crystal; space group; case; experiment; method; calculated minimum direct band gap [eV]
PtKCsCl₃Br₃; R3m; -; -; HSE06@PBE; 2.782
pyrochlore lanthanum dititanate; Fd3̄m; uniaxially strained by +1.5% along [110]; unstrained La2Ti2O7 (monoclinic perovskite, P21): band gap 3.8 eV; hybrid DFT (HSE06); 4.257
cubic spinel Ge₂SiN₄; -; -; -; HSE06@PBE; 2.918
ordered Ga₀.₅Al₀.₅P₀.₂₅Sb₀.₇₅; Pm; ε_biax = +2.25% in the (001) plane, all other strains zero; -; PBE0; 0.955
ordered ZnTe₀.₅Se₀.₅; P4̄m2; -; ZnTe0.5Se0.5 (alloy, F-43m): band gap 2.3 eV; RPBE; 0.957
LiOH (anhydrous lithium hydroxide); P4/nmm; uniaxially strained by +1.5% along [100]; -; HSE06@PBE; 6.105
YNaAsBr; R3m; ε_biax = +2% in the (0001) plane; -; hybrid DFT (HSE06); 3.022
Ti₂ZrPb₃O₉; Pmm2; ε_biax = +1% in the (001) plane; -; WC; 2.264
AlB₃As₄; Pmm2; -; -; DFT (LDA); 0.943
ordered CsCl₀.₂₅Br₀.₇₅; Cmmm; ε_biax = -1.5% in the (001) plane; -; RPBE+D3; 4.742
AlB3N3P; P-6m2; -; -; rev-vdW-DF2; 0.376
YLaH₂O₄; Pm; -; -; hybrid DFT (HSE06); 5.661
hawleyite (cadmium monosulfide); -; -; band gap 2.42 eV (sphalerite, 298 K); DFT (PBE); 1.042
Ti₂LaKO₆; Pmm2; -; -; DFT (PBE); 2.050
2H-stannic sulfide; P3̄m1; uniaxially strained by -3% along [112̄0]; unstrained SnS2 (CdI2 type, P-3m1): smallest direct gap 2.88 eV (single crystal, forbidden direct transitions, optical absorption); PBEsol+D3(BJ); 1.762
ordered Ca₀.₅Sr₀.₅ZrO₃; P4/mmm; -; -; DFT (r2SCAN); 4.225
HfTi2SiO8; Pm; -; -; PBE0; 4.096
Zn2GeSiN4; Pc; -1.5% uniaxial strain along [001], other dimensions held; -; DFT (PBE); 2.708
HgF2; Fm-3m; at 2.5 GPa; -; PBEsol+SOC; 0.380
GaTaO₄ (gallium orthotantalate); P3₁21; -; -; HSE06@PBE; 6.534
Mg5ZnO6; C2/m; -; -; PBEsol+U; 4.168
LiBr (lithium bromide); -; 2D sheet, biaxial strain ε∥ = +1.6%; -; PBE+D4; 5.401
PbZrSr₂O₆; I4/m; -; -; HSE06@PBE; 4.008
Ga₂AlInN₃P; Pm; ε_biax = -3% in the (001) plane, all other strains zero; -; HSEsol; 0.610
altaite (lead monotelluride); -; uniaxially strained by -1.2% along [001]; unstrained PbTe (rocksalt, Fm-3m): smallest direct gap 0.32 eV (300 K); DFT (PBE); 0.866
SnI₂ (stannous iodide); R3̄m; at the lattice parameters of PbI₂; SnI2 (layered 2H-PbI2 type (1T) monolayer, P-3m1): band gap 2.9 eV (monolayer, film, scanning tunnelling spectroscopy); PBE0; 3.000
AgRbCl₂; P3̄m1; -; -; HSE06@PBE; 4.143
cubic NaTaO3; Pm-3m; +2% biaxial strain in the (001) plane; unstrained NaTaO3 (orthorhombic, Pnma): band gap 4.1 eV (direct); DFT (r2SCAN); 3.429
ScLiS₂; R3̄m; -; -; SCAN; 2.865
MgCd3Zn2Te6; P3m1; -1% biaxial strain in the (0001) plane; -; PBE0@PBE; 2.424
ordered GeS₀.₅Se₀.₂₅Te₀.₂₅; Pm; -; -; DFT (LDA); 0.796
α-zinc(II) sulfate; -; uniaxially strained by +1.6% along [010]; -; HSE06@PBE; 6.226